Simulation summary

Q: What does r2SCAN give for CrB-type scandium monosilicide?
A: The unit cell dimension a is 3.995 Å, the b is 9.892 Å, the unit-cell edge length c is 3.661 Å, the density is 3.354 g/cc and the mean distance to the closest neighbouring atom is 2.600 Å.
Experiment gives it a = 3.988, b = 9.882, c = 3.659 Å (powder, experimental cell quoted from ICSD 42946, on the paper's own axes) and a density of 3.363 g/cm³ (X-ray).

Q: What does r2SCAN give for GeTiO$_{4}$ (Cc, no. 9) ((100) in-plane biaxial strain of -1%) (remark: doubtful)?
A: The unit cell dimension a is 5.656 Å, the b is 9.386 Å and the unit-cell edge length c is 9.046 Å.

Q: What does r2SCAN+rVV10 give for PbSe (lead selenide) (I4/mmm, no. 139) (under 2 GPa pressure)?
A: The unit cell dimension a is 4.291 Å, the unit-cell edge length c is 12.66 Å, the density is 8.155 g/cc, the mean distance to the closest neighbouring atom is 2.782 Å and the average Pb-site bond length (6 nearest neighbors) is 3.068 Å.
Experiment gives PbSe (clausthalite, cubic, Fm-3m) at ambient pressure a density of 8.1 g/cm³ (single crystal).

Q: What does PBEsol give for ZrSe$_{2}$ (zirconium diselenide) (P2$_{1}$/m, no. 11)?
A: The unit cell dimension a is 5.340 Å, the b is 3.879 Å, the unit-cell edge length c is 6.856 Å, the density is 6.130 g/cc, the mean distance to the closest neighbouring atom is 2.684 Å and the average bond length from Zr to its 7 closest atoms is 2.746 Å.
When ZrSe2 (hexagonal, P-3m1) is measured, the density is 5.48 g/cm³.